Sr2AuBiO6 (space group C2/m, No. 12) was studied in HISS, where its calculated direct band gap equals 3.672 eV.
Within SevenNet-l3i5 (machine-learned potential), Cs2RbAsF6 (space group Fm-3m) is found to have a volume per atom of 22 Å³ per atom.
Within DFT-PBEsol, Rb2As2Cl3F5 (space group P1, No. 1) is found to have a formation energy of -2.0 eV atom⁻¹.
Within SCAN, TaAu3 (space group P4/mmm) is found to have a near-Fermi-level density of states (DOS, window half-width ≈ 0.2 eV) of 0.483 states/eV per atom and a mean Fermi velocity ⟨v_F⟩ of 7.235 10⁵ m/s.
SrLaYF8 (space group C2) was studied in HSE06+BSE (remark: doubtful), where its binding energy of the first direct exciton equals 2.336 eV, its optical gap (lowest bright exciton) equals 7.017 eV and its 589 nm refractive index with excitonic contributions included equals 1.626.
Within DFT (LDA), Sc3ZnAlIn (space group I4/mmm) is found to have a calculated energy gap of 0.0 eV.
Within DFT-HSE06, half-Heusler ScPdSb (+0.5% equibiaxial strain in (001)) is found to have a calculated energy gap of 0.4 eV. Experiment gives unstrained ScPdSb (F-43m) a band gap of 0.23 eV.
Within DFT-HSE06, AuSnAs (space group R3m, No. 160) is found to have a calculated direct band gap of 1.397 eV.
Within DFT-r2SCAN, Ba3CaSi8 (space group R32) is found to have a highest Gamma-point phonon wavenumber of the calculated cell of 396.8 cm⁻¹ and an excess enthalpy over a mechanical mixture of P4332 BaSi2 and P4332 CaSi2 of 5.736 meV per atom.
MoV4 (space group P-1, No. 2) was studied in HSE12s, where its volume per atom equals 13 Å³ per atom.
Within LAK, SnPb5Te6 (space group P-31m) (remark: doubtful: the gap is so narrow that the bands may be inverted) is found to have a conduction-band effective mass of 0.10 m₀.
Within GW (G0W0 from PBEsol), Li4AgCl5 (space group R3m, No. 160) (+1% uniaxial deformation along [1-100]) is found to have a calculated energy gap of 4.9 eV.
Within DFT-r2SCAN, Y2NBi (space group P4/nmm, No. 129) (-1% equibiaxial strain in (110)) is found to have a near-Fermi-level density of states (DOS, window half-width ≈ 0.2 eV) of 0.072 states/eV per atom, a strain energy of 2.790 meV per atom and an average in-plane normal stress (+ tensile, − compressive) of -1.968 GPa.
Within PET-OMat-S (machine-learned potential), In2GaSb3 (space group I-4m2, No. 119) (remark: without LO-TO splitting) is found to have a maximum zone-center phonon frequency (no LO-TO splitting) of 190 cm⁻¹.
TaIn3 (space group I4/mmm, No. 139) was studied in DFT-HSE06, where its near-Fermi-level density of states (DOS, window half-width ≈ 0.2 eV) equals 0.149 states/eV per atom, its G_H equals 58.44 GPa, its Young's modulus E in the Hill approximation equals 148.4 GPa, its elastic stiffness c11 equals 177.7 GPa, its elastic stiffness c12 equals 91.53 GPa and its elastic stiffness c13 equals 58.26 GPa.
In2GaSe3 (space group C2/m, No. 12) was studied in vdW-DF2 (remark: doubtful: the gap is so narrow that the bands may be inverted), where its conduction-band effective mass equals 0.10 m₀.
Sc3HfAl8 (space group P3m1) was studied in DFT-HSE06 (remark: doubtful: it includes the strain energy of another functional's geometry), where its formation energy equals -0.5 eV atom⁻¹.
SrB2PtO6 (space group R-3) was studied in DFT-r2SCAN (remark: without LO-TO splitting), where its maximum zone-center phonon frequency (no LO-TO splitting) equals 1277 cm⁻¹.
Within HISS, ZrHfRu2 (space group Fm-3m, No. 225) (with the lattice vectors of ZrNbRu2) is found to have a near-Fermi-level density of states (DOS, window half-width ≈ 0.2 eV) of 0.155 states/eV per atom and a mean Fermi velocity ⟨v_F⟩ of 4.628 10⁵ m/s.
Within PET-OMAD-S (machine-learned potential), Co2N (space group Pnnm, No. 58) (+0.8% equibiaxial strain in (001)) is found to have a volume per atom of 9 Å³ per atom. Experiment gives unstrained Co2N (Pnnm) a volume of 9.52 Å³/atom (diffraction).
AgPt (space group P4/nmm, No. 129) was studied in DFT-r2SCAN, where its near-Fermi-level density of states (DOS, window half-width ≈ 0.2 eV) equals 0.786 states/eV per atom, its mean Fermi velocity ⟨v_F⟩ equals 4.437 10⁵ m/s, its G_H equals 53.63 GPa, its Young's modulus E in the Hill approximation equals 145.5 GPa, its elastic stiffness c11 equals 287.2 GPa and its elastic stiffness c12 equals 94.14 GPa.
Ti3Pt3GeSi2 (space group Imm2, No. 44) was studied in QSGW, where its calculated energy gap equals 1.5 eV.
Within DFT-PBEsol, Na3AlGa2O6 (space group C2/m, No. 12) is found to have a volume per atom of 10 Å³ per atom.
Li2MgTiSe4 (space group I-4, No. 82) was studied in HLE17, where its calculated direct band gap equals 2.247 eV.